Computed values

Within PBEsol, Zn$_2$Be$_2$MgS$_5$ (R3m) (ordered, space group R3m, 40% unlike pairs) is found to have a mean atomic volume of 17.8 Å³/atom.
SrAg2Te2 (P-3m1) was studied in rev-vdW-DF2, where its mean atomic volume equals 29.6 Å³/atom.
Ru4PtGa5 (P4/mmm) was studied in SG4, where its mean atomic volume equals 13.6 Å³/atom.
Within r²SCAN, C15 Cr$_2$Zr is found to have a mean atomic volume of 14.9 Å³/atom. As measured, it has a volume of 15.65 Å³/atom (diffraction).
Within CHGNet 0.3.0 (machine-learned potential), Ca2PtAu (Amm2) is found to have a mean atomic volume of 24.6 Å³/atom.
Within r²SCAN, ordered Sn$_{0.5}$Ge$_{0.5}$ (Amm2) is found to have a mean atomic volume of 23.2 Å³/atom.
Within PBEsol, Ba$_3$GeO (Pm$\bar{3}$m) is found to have a mean atomic volume of 30.4 Å³/atom.
GaVO$_3$ (P6$_3$/mmc) was studied in PBEsol, where its mean atomic volume equals 10.3 Å³/atom.
Within PBEsol, TaPtF$_6$ (Fm$\bar{3}$m) is found to have a mean atomic volume of 19.8 Å³/atom.
Within r²SCAN, ordered W$_{1.5}$Mo$_{0.5}$Si (Fmm2) (under uniaxial strain of +1% in the [100] direction) is found to have a mean atomic volume of 14.5 Å³/atom.
Within MACE-MPA-0 (machine-learned potential), PdCaS$_2$O (Cmcm) is found to have a mean atomic volume of 17.7 Å³/atom.
Within vdW-DF2, ZnSc$_2$Sb$_4$ (P$\bar{4}$m2) ((001)-plane biaxial strain: -1.6%) is found to have a mean atomic volume of 27.1 Å³/atom.
ordered Hf$_{2.5}$Ti$_{1.5}$Cr$_3$ (Pm) was studied in PET-OMat-S (machine-learned potential), where its mean atomic volume equals 16.4 Å³/atom.
Within HSE06, Fe$_2$ZnSe$_4$ (C2/m) (remark: doubtful) is found to have a mean atomic volume of 20.2 Å³/atom.
Zn$_3$Cd$_3$SeTe$_5$ (P2/m) (at 1.5 GPa) was studied in r²SCAN, where its mean atomic volume equals 24.6 Å³/atom.
Within PET-OMat-S (machine-learned potential), Ni2CuAl (Pmmn) is found to have a mean atomic volume of 11.6 Å³/atom.